Crystal, Space group, System, experiment, Functional, Result
KHS, I4/m, -, -, DFT-HSE06, theoretical bandgap energy 4.55 eV
rubidium metavanadate, Pbcm, -, volume = 17.18 Å³/atom (diffraction), DFT-r2SCAN, average volume per atom 17.2 Å3/atom
HoRuSi, Pnma, (101) surface, -, RPBE, E_ad of N using RPBE -0.73 eV
chalcopyrite cadmium silicon diarsenide, -, -, band gap = 1.6 eV, DFT-HSE06, theoretical E_g (direct) 1.51 eV
HgCd2F6, P-3m1, -, -, r2SCAN+rVV10, mass density 7.50 g/cm3; E_compound − E_competing phases 2 meV atom⁻¹; atomization energy per atom 3.17 eV atom⁻¹
Ca2ScP2I, P-3m1, -, -, DFT-r2SCAN, formation energy -1.59 eV atom⁻¹
"HfO2: polar orthorhombic HfO2 with 1 La and 1 Zr added, and 2 Hf and 1 O removed, in charge state −2, structure 18ab95", -, -, -, DFT-r2SCAN, ΔE vs. initial structure -0.47 eV
RaBaH4, Pmc21, -, -, rev-vdW-DF2, average volume per atom 19.1 Å3/atom